Within DFT-PBE, a (001) film of Ni2Cu3 (about 13 Å thick ({110} on the underlying cubic axes), with Ir for the outermost Ni) is found to have a work function Φ of 5.34 eV.

Within DFT-PBE, a (10-11)-oriented PdCo2Si6 surface (space group P-3m1, trigonal) (6.2 Å thick film) is found to have a work function Φ of 5.00 eV.

Within rev-vdW-DF2, a (11-20)-oriented TaMoN2 surface (space group P63/mmc, hexagonal) (7.3 Å thick film) is found to have a work function Φ of 4.29 eV.

Within MS2, the (110) surface of B2 GaCo (space group Pm-3m) (16.3 Å film) is found to have a work function Φ of 4.90 eV.

Within r²SCAN+rVV10, a (100)-oriented LaRhSi3 surface (space group I4mm, tetragonal) (8.6 Å thick film) is found to have a work function Φ of 4.06 eV.

a (110)-oriented CoAl7 surface (space group P2/m, monoclinic) (12.1 Å thick film) was studied in DFT-r2SCAN, where its work function Φ equals 4.09 eV.

Within DFT-PBE, a (010)-oriented orthorhombic PtSi surface (space group Pnma, orthorhombic) (7.3 Å thick film) is found to have a work function Φ of 4.86 eV. Experiment gives PtSi (Pnma) a work function of 5.4 eV (approximate mid-value of reported values).

Within DFT-PBE, a (11-20)-oriented Zr2CN surface (space group R-3m, rhombohedral) (9.8 Å thick film) is found to have a work function Φ of 2.73 eV.

A slab model of the (0001) surface of Co (t ≈ 14 Å, outermost Co atoms replaced with Pd) was studied in DFT-PBE, where its work function Φ equals 4.99 eV.

A freestanding sheet of InGaO2 (space group R3m, rhombohedral) (3 ML) was studied in PBE+D3(BJ) (remark: doubtful), where its work function Φ equals 5.43 eV.

Within DFT-PBE, a (001)-oriented WMo2 surface (space group Fmmm, orthorhombic) (20.0 Å thick film) is found to have a work function Φ of 4.55 eV.

Within DFT (LDA), a (001)-oriented WGeSi surface (space group Cmcm, orthorhombic) (9.2 Å thick film) is found to have a work function Φ of 4.63 eV.

Within PBE+D3(BJ), a freestanding sheet of ReSSe (space group P-3m1, trigonal) (4 ML) is found to have a work function Φ of 4.21 eV.

Within DFT-PBEsol, a (11-20)-oriented L11 NiCu surface (7.4 Å thick film) is found to have a work function Φ of 4.54 eV.

Within DFT-PBE, a (100)-oriented Sc4AlN5 surface (space group C2/m, monoclinic) (4.5 Å thick film) is found to have a work function Φ of 3.50 eV.

Within DFT-PBE, a (100)-oriented LaIrNiAs2 surface (space group P4/nmm, tetragonal) (8.7 Å thick film) is found to have a work function Φ of 4.01 eV.

a (001)-oriented NbWMo surface (space group Cmcm, orthorhombic) (9.1 Å thick film) was studied in DFT-PBE, where its work function Φ equals 4.49 eV.

a (101)-oriented CaFe2P2 surface (space group I4/mmm, tetragonal) (3.6 Å thick film) was studied in vdW-DF (remark: doubtful), where its work function Φ equals 4.55 eV.

A freestanding sheet of Hf3SSe3Te2 (space group Cm, monoclinic) (2 ML) was studied in PBE+D3(BJ), where its work function Φ equals 4.92 eV.

Within DFT-PBE, a (100)-oriented TiMo surface (space group Cmmm, orthorhombic) (7.9 Å thick film) is found to have a work function Φ of 3.65 eV.

Within DFT (LDA), the (11-20) surface of TiMoC (space group P3m1) (4.5 Å film) is found to have a work function Φ of 3.83 eV.

a (111)-oriented L12 TiNi3 surface (8.2 Å thick film) was studied in r²SCAN+rVV10, where its work function Φ equals 5.05 eV.

Within DFT-PBEsol, a (001)-oriented B1 CdO surface (4.7 Å thick film) (remark: doubtful) is found to have a work function Φ of 5.01 eV.

Within DFT (LDA), the (100) surface of PbCdTe2 (space group Pmn21) (6.8 Å film) (remark: doubtful) is found to have a work function Φ of 4.97 eV.

The (11-20) surface of CoNi2Si6 (space group P-3m1) (5.6 Å film) was studied in DFT-PBEsol, where its work function Φ equals 4.99 eV.

a (100)-oriented YRu2P2 surface (space group I4/mmm, tetragonal) (8.0 Å thick film) was studied in r²SCAN+SOC, where its work function Φ equals 4.23 eV.

a (10-10)-oriented Pt2Si surface (space group P-62m, hexagonal) (5.6 Å thick film) was studied in DFT-r2SCAN, where its work function Φ equals 5.22 eV. In experiments on Pt2Si (I4/mmm), the work function is 5.17 eV (photoemission in ultrahigh vacuum).

a (010)-oriented orthorhombic Sr2Si surface (5.2 Å thick film) was studied in DFT-PBE, where its work function Φ equals 2.19 eV.

Within r²SCAN+rVV10+SOC, a (001)-oriented MnP-type PdSi surface (space group Pnma, orthorhombic) (9.1 Å thick film) is found to have a work function Φ of 4.83 eV.

a (0001)-oriented corundum-type Ti2O3 surface (space group R-3c, rhombohedral) (4.7 Å thick film) was studied in DFT-PBEsol, where its work function Φ equals 3.39 eV. Measurements on Ti2O3 (R-3c) find a work function of 3.9 eV (single crystal, (10-12) face, UHV cleaved).

Within DFT (LDA), a (001)-oriented Nb5Te4 surface (space group I4/m, tetragonal) (7.3 Å thick film) is found to have a work function Φ of 4.11 eV.

a (10-10)-oriented NiAs-type ScTe surface (7.0 Å thick film) was studied in DFT-PBE, where its work function Φ equals 3.75 eV.